With PBEsol, we obtain for monoclinic CaIn2S3O (Cm) (with the lattice vectors of CaBi2S3O) a mean nearest-neighbour distance of 2.459 Å and an avg. NN distance at the In site (6 neighbors) of 2.636 Å.

Calculations on trigonal LiGaSe2 (P3m1) with MS-PBEl yield an electron effective mass of 0.14 m_e.

Calculations on monoclinic Cd2Si2P3Sb (C2) with r²SCAN+D3(BJ)-ATM (remark: doubtful: it includes the strain energy of another functional's geometry) yield a ΔE_f of -0.17 eV/atom.

With r2SCAN, we obtain for tetragonal Cs2RbTlCl4 (I4/mmm) (uniaxial strain ∥ [001]: +2%, transverse dimensions constant) a wavenumber of the lowest-lying optical phonon at the Brillouin zone centre (negative if imaginary) of -49.68 1/cm.

With PBEsol, we obtain for hexagonal Ca4N2ClI (P-6m2) a θ_D from the mean sound velocity of 394.8 K.

Measurements on unstrained NiMn (Pm-3m) find a volume of 13.23 Å³/atom (diffraction). Calculations on β-NiMn (uniaxial strain ∥ [111]: +3%) with r²SCAN+rVV10 yield a V/N of 12.6 A^3/atom.

With r²SCAN+D4, we obtain for monoclinic Sr2AlGa3S4Se4 (Pm) a harmonic mean of the directional hole effective masses of 0.763 m_e and an E_mix (ref. SrGa2S2Se2 and SrAl2S2Se2, both Cccm) of 0.826 meV/atom.

Calculations on tetragonal AgLiAl2Se4 (I-4) with PBEsol (remark: doubtful) yield a harmonic mean of the directional hole effective masses of 1.450 m_e.

With PBEsol, we obtain for tetragonal HfMoN (P4/nmm) an electronic density of states near the Fermi level (within about 0.2 eV) of 0.404 states/eV per atom, a G_H of 152.8 GPa, an E_Hill of 386.1 GPa, a c11 of 493.2 GPa, a c12 of 157.1 GPa and a c13 of 165.4 GPa.

With PET-OMAD-S (machine-learned potential), we obtain for tetragonal Ga2AlAs3 (I-4m2) (under biaxial strain of +2% in the (001) plane, other dimensions fixed) an E_strained − E_unstrained of 7.897 meV/atom and an avg. in-plane stress (+ = tension) of 2.653 GPa.

Calculations on monoclinic InSCl (P21/m) with HSE06+D3 (remark: without LO-TO splitting) yield an ω_max(Γ) of 373 1/cm.

Calculations on monoclinic Po3TeSe8 (P2/m) with r²SCAN+D3(BJ) yield a maximum zone-centre vibrational frequency of the computational cell of 209.2 1/cm and an E_mix (ref. TeSe2 and PoSe2, both R-3m) of 2.036 meV/atom.

Calculations on rhombohedral Hf2GaN (R3m) with MACE-MPA-0 (machine-learned potential) (remark: without LO-TO splitting) yield an ω_max(Γ) of 345 1/cm.

Calculations on cubic LiYAuGa (F-43m) with PBEsol yield an electron effective mass of 0.59 m_e.

With PET-MAD-S 1.6 (machine-learned potential), we obtain for orthorhombic Ba2Zn4Al2SiGe (Amm2) (uniaxial strain ∥ [001]: -1.5%) (remark: without LO-TO splitting) an ω_max(Γ) of 343 1/cm.

Calculations on tetragonal Ru4RhAl5 (P4/m) with PBEsol yield an electronic density of states near the Fermi level (within about 0.2 eV) of 0.686 states/eV per atom, a G_H of 114.7 GPa, an E_Hill of 292.9 GPa, a c11 of 366.5 GPa, a c12 of 133.5 GPa and a c13 of 155.7 GPa.

Calculations on L12 CrNi3 (uniaxial strain ∥ [001]: +2%, transverse dimensions constant) with HSE06 (remark: doubtful; without LO-TO splitting) yield an ω_max(Γ) of 290 1/cm.

Calculations on orthorhombic Sr3Fe2O5 (Immm) (at a pressure of 2 GPa) with r2SCAN yield a wavenumber of the lowest-lying optical phonon at the Brillouin zone centre (negative if imaginary) of 89.17 1/cm.

With SevenNet-l3i5 (machine-learned potential), we obtain for Ga3AlNAs3 (P3m1) a V/N of 20.6 A^3/atom.

Calculations on Ag2In2SeS3 (C2) (+0.5% biaxial strain in the (001) plane) with HSE06 yield a d_max from S to its first coordination shell of 2.591 Å and a relative change in the (001) interplanar spacing of -0.615 %.

With r2SCAN, we obtain for tetragonal RaAuSeF (P4/nmm) a wavenumber of the lowest-lying optical phonon at the Brillouin zone centre (negative if imaginary) of -65.03 1/cm.

When unstrained TiGe2 (Fddd) is measured, the band gap is 0 eV (metallic, no gap). Calculations on C54 TiGe2 (Fddd) ((001)-plane biaxial strain: +0.5%) with optB86b-vdW yield a calculated band-gap energy of 0.00 eV.

With SOGGA, we obtain for monoclinic Nb2CdCl6 (C2/m) an electronic density of states near the Fermi level (within about 0.2 eV) of 0.334 states/eV per atom.

With MS-B86bl, we obtain for Li3AuSe2 (R-3c) an electron effective mass of 0.30 m_e.